Simulation summary

formula & symmetry & functional & remark & calculated bandgap [eV] & lab value \\
\hline
K2Ti4O9 & C2/m & HSE06 & - & 4.82 & band gap 3.54 eV (optical absorption edge) \\
Pt₇Ca₈CF₄₈ & R3̄ & r²SCAN0 & - & 6.07 & - \\
alpha-ThSi2-type lanthanum disilicide & - & PBEsol & - & 0.00 & band gap 0 eV (a metal, no gap) \\
HgCs₂GeTe₄ & I4̄2m & HSE06 & - & 1.05 & - \\
SnTi₇Pb₂₄O₄₀ & P1 & r²SCANh & - & 3.52 & - \\
CN & R3̄m & HSE06 & - & 3.09 & - \\
FeV₁₅C₈ & Cm & r2SCAN & - & 0.00 & - \\
Mg₂Ge₃O₈ & C2/m & HSE06 & - & 5.32 & - \\
SnPt₁₇La₂₇ & P1 & r2SCAN & - & 0.00 & - \\
wurtz-stannite CdAg₂GeS₄ & - & HSE06 & - & 1.78 & CdAg2GeS4 (orthorhombic, Pna2_1, Pna21): band gap 2.32 eV \\
KGeON & Pca2₁ & r²SCAN+rVV10 & - & 3.50 & - \\
Ag8Hg8MnSb7Se16 & P1 & r²SCAN+rVV10 & - & 0.11 & - \\
Ba7CaCu16O16 & I-42m & r²SCANh & - & 2.38 & - \\
Rh₂BaB₂ & I4/mmm & HSE06 & - & 0.00 & - \\
Na₂AsS₃ & P2₁/c & HSE06 & - & 2.93 & - \\
MgAg₂GeTe₄ & I4̄2m & G0W0 with spin-orbit coupling & - & 0.67 & - \\
moganite (silicon dioxide) & - & HSE06 & - & 7.78 & SiO2 (quartz, P3121): band gap 9.0 eV (approximate) \\
In₂SbSe & I4₁/amd & r2SCAN & - & 0.00 & - \\
WSi & P4/nmm & HSE06 & - & 0.00 & - \\
Ru₇Co & P6̄m2 & r2SCAN & - & 0.00 & - \\
LiCsSe & P4/nmm & HSE06 & - & 3.35 & - \\
Pr₂C₂S & C2/m & HSE06 & 4f levels left out & 0.00 & - \\
CuPt-ordered GaAlAs2 & R3m & DD-r²SCANH with spin-orbit coupling & - & 1.72 & - \\
Bi₂BaO₄ & C2/m & HSE06 & - & 3.72 & - \\